DFT results

## CaAl2Si2O8 (P-3, trigonal)
LDA results
volume: 12.5 A^3/atom
lab value: CaAl2Si2O8 (P-1): volume 12.85 Å³/atom (diffraction)

## SrRhGa (P4/nmm, tetragonal), (001) in-plane biaxial strain of -0.75%
r²SCAN results
lattice strain perpendicular to the (001) planes: 0.946 %